{"formula": "ordered InSe0.75S0.25", "sg": "Pm-3m", "case": "+3% uniaxial deformation along [111]", "xc": "DFT-PBEsol", "remark": "doubtful", "elastic strain energy [meV per atom]": 1.803}
{"formula": "BiSbS3", "sg": "Cm", "xc": "HSE06@PBE", "calculated E_g (direct) [eV]": 1.032}
{"formula": "PdAgSi2", "sg": "Cmcm", "xc": "PET-OMat-S (machine-learned potential)", "V/N [Å3/atom]": 16.6}
{"formula": "Cs2RbNi3F9", "sg": "P63/mmc", "xc": "DFT-r2SCAN", "largest atomic spin magnetic moment [μ_B]": 1.740}
{"formula": "BNbO4", "sg": "Cmmm", "case": "using the BVO4 cell parameters", "xc": "rev-vdW-DF2", "⟨d_NN⟩ [Å]": 1.755, "average Nb-site bond length (6 nearest neighbors) [Å]": 1.943}
{"formula": "zinc-blende GaAs", "sg": "F-43m", "case": "+0.8% uniaxial strain along [110]", "xc": "SevenNet-0 (machine-learned potential)", "V/N [Å3/atom]": 23.9, "observed": "unstrained GaAs (F-43m): volume 22.59 Å³/atom (diffraction)"}
{"formula": "K5AgSe3", "sg": "P-62m", "xc": "PW91", "remark": "doubtful", "direction-averaged hole mass m_h (harmonic mean) [m₀]": 4.071}
{"formula": "NbReS4", "case": "sheet", "xc": "DFT (LDA)", "ionization energy [eV]": 6.02}
{"formula": "FeCo", "sg": "R-3m", "xc": "AM05", "average DOS within approximately ±0.2 eV of the Fermi level [states/eV per atom]": 1.154, "average v_F [10⁵ m/s]": 2.866, "DOS spin polarization near E_F [%]": -50.23, "largest atomic spin magnetic moment [μ_B]": 2.409, "observed": "FeCo (Pm-3m): ordered moment 2.9 μB (for Fe, ordered alloy, neutron diffraction and magnetometer)"}
{"formula": "TiSn3S5Se3", "sg": "P3m1", "case": "+1.2% uniaxial strain along [1-100]", "xc": "PBE+D3(BJ)", "uniaxial stress (tension positive) [GPa]": 1.280}
{"formula": "SnO", "case": "sheet, uniaxial Δa/a_0 = +0.5%, with a the shortest lattice vector", "xc": "DFT-r2SCAN", "⟨d_NN⟩ [Å]": 2.223, "height difference Δz between the highest and lowest atoms [Å]": 2.354, "distance from tin to the closest atom in its first coordination shell [Å]": 2.223, "longest center-to-vertex distance in the Sn coordination polyhedron [Å]": 2.228, "resulting in-plane strain in the transverse direction [%]": -0.453}
{"formula": "GaAlP2", "sg": "P3m1", "case": "at 1.5 GPa", "xc": "DFT-PBE", "remark": "without LO-TO splitting", "maximum zone-center phonon frequency (no LO-TO splitting) [cm^-1]": 435}
{"formula": "AlCuO2", "sg": "Pna2_1", "xc": "DFT-PBEsol", "calculated E_g (direct) [eV]": 0.600}
{"formula": "ZrSi5C4Ge2", "sg": "P3m1", "xc": "DFT-PBEsol", "V/N [Å3/atom]": 14.0}
{"formula": "antiperovskite PbCa3O", "case": "-1% uniaxial deformation along [110]", "xc": "DFT-r2SCAN", "remark": "without LO-TO splitting", "maximum zone-center phonon frequency (no LO-TO splitting) [cm^-1]": 304}
{"formula": "VSnTe4", "sg": "P3m1", "case": "spins ferromagnetic", "xc": "DFT-r2SCAN", "total magnetic moment per atom [μ_B/atom]": 0.27}